Calculated properties

Within hybrid DFT (HSE06), alpha-PbO2-type GeO2 is found to have a calculated band gap of 3.90 eV. Experimentally, GeO2 (rutile, P42/mnm) has a band gap of 4.68 eV (10 K, optical absorption). Within Boltzmann equation in the hybrid HSE06, Sr2Pb3O8 (P6_3mc, hexagonal) is found to have a share of the lattice thermal conductivity that is tunnelling between modes at 300 K by the Boltzmann equation in HSE06 of 13.04 %, a ratio of the lattice thermal conductivity in HSE06 at 300 K in the best direction to that in the worst of 1.37, a lattice thermal conductivity in HSE06 at 300 K in the worst direction of 2.33 W/(m K), a mean width of the phonons, as a share of their frequency, in HSE06 at 300 K of 3.0 % and a mean lattice thermal conductivity at 300 K by the Boltzmann equation in HSE06 of 2.91 W/(m K). Within DFT (r2SCAN), a (20-21)-oriented surface of epsilon carbide (Fe3C) is found to have a work function of 4.18 eV. Within BSE on r2SCAN, CaTeO3 (P2_1, monoclinic) is found to have a linear dichroism of the O K edge of 5.27 Mb and a depth of the O K edge's first peak under the conduction band by the Bethe-Salpeter equation of 1.5 eV. LaMnSi2 (Cmcm, orthorhombic) was studied in time-dependent r2SCAN, where its main peak of electron energy loss by TDDFT equals 15.7 eV. A (1 1 0)-oriented surface of Ti3Bi (Cmcm, orthorhombic) was studied in DFT (r2SCAN), where its surface energy equals 0.93 J/m2. Within r2SCAN, with independent particles, PrPdSb (P63/mmc) is found to have a film's extinction coefficient k at 365 nm of 2.27 and a film's refractive index n at 365 nm of 2.79. Within DFT (r2SCAN), PtSeO4 (C2/c) is found to have a magnetic moment of 0.00 μB/atom. Fe3Co3Si2 (R3m) was studied in r2SCAN, from the optical spectrum, where its plasma energy of the free electrons equals 5.26 eV. PbSe3 (P21/m) was studied in HSE06, with r2SCAN's spin-orbit correction, where its calculated band gap in the photodiode equals 0.42 eV. Ta2N (P-31m) was studied in r2SCAN+rVV10, where its formation energy equals -1.09 eV/atom. Experiment gives it a formation enthalpy of -270.7 kJ/mol (298.15 K, combustion bomb calorimetry). Ge4TeSe3 (Pmn2_1, orthorhombic) was studied in r2SCAN+rVV10, where its formation energy equals -0.13 eV/atom. TlLaSe2 (R-3m, rhombohedral) (temperature: 300) was studied in hybrid DFT (HSE06), where its lattice thermal conductivity along c at 300 K by the Boltzmann equation in HSE06 equals 0.65 W/(m K). Within Boltzmann equation in the hybrid HSE06, with Cu's mass set to 27, chalcopyrite CuAlS2 (I-42d) (temperature: 300, mass of: Cu, mass: 27.0) is found to have a share of the lattice thermal conductivity that is tunnelling between modes at 300 K by the Boltzmann equation in HSE06, with one element's mass changed of 1.84 %, a share of the heat-carrying phonons' scattering that is by four-phonon collisions at 300 K by the Boltzmann equation in HSE06, with one element's mass changed of 13.6 %, a free path beyond which half of the heat is carried at 300 K by the Boltzmann equation in HSE06, with one element's mass changed of 156.0 nm, a lattice thermal conductivity along a at 300 K by the Boltzmann equation in HSE06, with one element's mass changed of 10.80 W/(m K), a lattice thermal conductivity along b at 300 K by the Boltzmann equation in HSE06, with one element's mass changed of 10.80 W/(m K) and a lattice thermal conductivity along c at 300 K by the Boltzmann equation in HSE06, with one element's mass changed of 11.62 W/(m K). MgAl2GeN4 (Pmn2_1, orthorhombic) was studied in derived from first-order quasi-harmonic phonons in HSE06 (with r2SCAN's k-mesh correction), where its thermoelastic relaxation strength at 300 K by HSE06 equals 2.50 parts per thousand. A (3 1 -1)-oriented surface of Sr2OsTaO6 (C2/m, monoclinic) was studied in DFT (r2SCAN), where its surface energy equals 1.35 J/m2. Within DFT (r2SCAN), a (1 0 1)-oriented surface of weberite-type La3TaO7 (Cmcm, orthorhombic) (remark: may be polar) is found to have a surface energy of 1.14 J/m2. A (0 0 1)-oriented surface of BaMo3O10 (P2_1/c, monoclinic) was studied in r2SCAN+U, where its surface energy equals 0.33 J/m2. Within DFT (r2SCAN), Nb8Fe (Fmmm, orthorhombic) is found to have a volume of 17.3 Å³/atom. Within r2SCAN+rVV10, sulvanite-type Cu3TaTe4 is found to have a magnetic moment of 0.00 μB/atom. Within PBEsol+U, of the electrons alone, at long wavelengths, CaNb3O6 (Immm) (remark: relaxed again into space group Imm2) is found to have a birefringence of 0.355 and a refractive index of 3.386. InSiS3 (P-31m, trigonal) was studied in DD-RSH-CAM with spin-orbit coupling, where its calculated excess of the least direct gap over the band gap by DD-RSH-CAM equals 0.87 eV. Within DFT (r2SCAN), a (01-18)-oriented surface of Zr5In2C3 (R-3m, rhombohedral) is found to have a surface energy of 1.94 J/m2. Within r2SCAN+rVV10, SrCaMgP2 (Cmc2_1, orthorhombic) is found to have a lattice thermal conductivity in its best direction at 300 K by the Boltzmann equation in r2SCAN of 4.44 W/(m K).